Computed values

When monoclinic CaMg5La4 (P2/m) is calculated with hybrid DFT (HSE06), the volume is 31.9 Å³ per atom. We ran DFT (r2SCAN) on monoclinic V2O5 (Cc) and found that its volume is 17.3 Å³ per atom. Experimentally, V2O5 (Pmmn) has a volume of 12.80 Å³/atom (292 K, diffraction). We ran DFT (PBEsol) on Cu3Al3Se4S2 (Cm) and found that its volume is 20.3 Å³ per atom. When rhombohedral VS2 (R-3m) is calculated with rVV10, the volume is 18.0 Å³ per atom. When monoclinic Sr4BeCdP2As2 (Pm) is calculated with DFT (r2SCAN), the volume is 28.1 Å³ per atom. We ran DFT (PBEsol) on cubic LuF3 (Pm-3m) (optimized from Pm-3m input geometry) and found that its volume is 19.3 Å³ per atom. We ran PET-OMat-S (machine-learned potential) on K2Ca2IBr5 (P1) and found that its volume is 39.1 Å³ per atom. We ran rVV10 on cubic Ta2TiIr (Fm-3m) and found that its volume is 16.7 Å³ per atom.